First-principles data

crystal & symmetry & system & method & remark & result & measured \\
\hline
Mg$_{2}$ZnN$_{2}$ & I4/mmm & -1% [100] uniaxial strain & r2SCAN+D4 & - & theoretical electronic band gap 0.59 eV & - \\
chalcopyrite CuInS$_{2}$ & I-42d & (001) in-plane biaxial strain of -1.5% & vdW-DF-cx & - & volume per atom 21.2 Å³/atom & unstrained CuInS2 (I-42d): volume 21.20 Å³/atom (diffraction) \\
CuGa$_{3}$Sb$_{2}$Te$_{2}$ & P-4m2 & - & r2SCAN & - & lowest Γ-point phonon frequency excluding acoustic modes (imaginary reported as negative) 49.08 cm⁻¹ & - \\
Ta3Mn2Fe & P4/mmm & - & HSE06 & doubtful: the cell isn't fully relaxed & volume per atom 14.3 Å³/atom & - \\
CsRbTeF$_{6}$ & P3 & - & PET-MAD-S 1.6 (machine-learned potential) & - & volume per atom 18.6 Å³/atom & - \\
Mg$_{2}$Zn$_{3}$S$_{2}$Se$_{3}$ & R3m & - & r2SCAN+rVV10 & - & formation energy per atom -1.14 eV atom⁻¹ & - \\
Sr2BiSbO6 & R-3 & at 8 GPa & DD-RSH-CAM & - & theoretical direct gap E$_{g}$,dir 5.147 eV & - \\
rock-salt AlN & - & -3.6% biaxial strain parallel to (001), zero out-of-plane strain & WC & - & theoretical electronic band gap 4.75 eV & unstrained AlN (wurtzite, P63mc): band gap 6.2 eV (300 K, direct) \\
YScAl$_{2}$N$_{4}$ & P4mm & - & HSE06 & - & volume per atom 11.0 Å³/atom & - \\
K$_{2}$HOCl & P2$_{1}$/m & -1% [001] uniaxial strain & MACE-MPA-0 (machine-learned potential) & - & volume per atom 21.9 Å³/atom & - \\
Sn4STe3 & R-3m & - & HISS+SOC & - & theoretical electronic band gap 0.00 eV & - \\
half-Heusler ZrNiGe & F-43m & (001) in-plane biaxial strain of +1.5% & PBEsol & - & volume per atom 16.8 Å³/atom & - \\
ordered Mg$_{0.25}$Zn$_{0.75}$S & Pm & - & r2SCAN & - & cell length a 6.309 Å; b-axis lattice constant 3.855 Å; c-axis lattice parameter 6.693 Å; crystallographic density D$_{x}$ 3.557 g/cm3; avg. NN distance r$_{NN}$ 2.345 Å; angle β between the conventional lattice vectors a and c 90.03 degrees & - \\
Al$_{4}$NP$_{2}$As & Amm2 & - & PET-OMAD-S (machine-learned potential) & - & Hill-averaged shear modulus G$_{H}$ 42.90 GPa; Young's modulus E in the Hill approximation 111.0 GPa; ν$_{VRH}$ 0.293; Vickers hardness H$_{V}$ from an empirical formula 6.477 GPa; aggregate compressional wave velocity V$_{P}$ 7.016 km s⁻¹; polycrystalline shear wave velocity 3.794 km s⁻¹ & - \\
TiNbTa$_{4}$ & F-43m & constrained to the TiNbCr$_{4}$ lattice & r2SCAN & - & DOS within ~0.2 eV of E$_{F}$ 0.817 states/eV per atom & - \\
SnReS4 & Cm & - & r2SCAN+rVV10 & - & average Re-site bond length (6 nearest neighbors) 2.396 Å & - \\
C$_{2}$INO & P-1 & P = 4 GPa & r2SCAN0 & - & theoretical direct gap E$_{g}$,dir 3.162 eV & - \\
2H-YCuO$_{2}$ & P6$_{3}$/mmc & (0001) in-plane biaxial strain of -0.5% & PBEsol & - & lowest Γ-point phonon frequency excluding acoustic modes (imaginary reported as negative) 37.56 cm⁻¹; mean electronic dielectric constant ε$_{∞}$ 5.079; isotropically averaged refractive index n(λ → ∞) 2.254; extraordinary minus ordinary refractive index -0.131 & - \\
Zr$_{2}$RuN$_{3}$ & P-3m1 & - & PBEsol & without LO-TO splitting & highest Γ-point phonon frequency 589 cm⁻¹ & - \\
PdPtNi2GeSi & P4mm & -2.4% uniaxial strain along [110] & PBEsol & - & volume per atom 12.8 Å³/atom & - \\
Cs$_{2}$KAu$_{3}$Br$_{6}$ & C2/m & - & PET-OMat-S+D3(BJ) (machine-learned potential) & - & volume per atom 50.9 Å³/atom & - \\
RhCuAl$_{4}$ & P4/mcc & - & r2SCAN & - & volume per atom 15.3 Å³/atom & - \\
Gd$_{2}$AsO$_{2}$ & I4/mmm & - & PBEsol & - & volume per atom 18.2 Å³/atom & - \\
Ag$_{3}$SiF$_{7}$ & Cm & +4.5% biaxial strain parallel to (100), zero out-of-plane strain & PBEsol & - & E(ε) − E(0) 14.06 meV per atom; half-trace of the in-plane stress tensor (compression negative) 2.718 GPa & - \\
InAlPAs & Pmm2 & - & PBEsol & - & lowest Γ-point phonon frequency excluding acoustic modes (imaginary reported as negative) 76.88 cm⁻¹; lattice thermal conductivity at 300 K, averaged over x, y and z 25.00 W/(m·K); lattice thermal conductivity (κ$_{xx}$ + κ$_{yy}$ + κ$_{zz}$)/3 at 300 K with one isotope per element 25.06 W/(m·K) & - \\
CuAuCdGeS$_{3}$Te & P1 & - & PET-OMat-S (machine-learned potential) & - & bulk modulus 41 GPa & - \\
PbSi$_{4}$O$_{9}$ & C2 & - & PBEsol & without LO-TO splitting & highest Γ-point phonon frequency 1034 cm⁻¹ & - \\
FeRh2In & P4/mmm & -4.5% uniaxial strain along [100] & MACE-MPA-0 (machine-learned potential) & without LO-TO splitting & highest Γ-point phonon frequency 208 cm⁻¹ & - \\
P-Ti$_{3}$AlC & - & - & PBEsol & - & DOS within ~0.2 eV of E$_{F}$ 0.586 states/eV per atom & - \\
Hf2TiCoV4Ge4 & Amm2 & - & HSE06 & - & volume per atom 15.4 Å³/atom & - \\
HfRhPdZn & I-4m2 & - & HSE06 & without LO-TO splitting & highest Γ-point phonon frequency 186 cm⁻¹ & - \\
L12 VPd$_{3}$ & - & +2.25% [111] uniaxial strain & r2SCAN+SOC & not the ground state; doubtful & magnetic moment per atom 0.34 μB/atom & - \\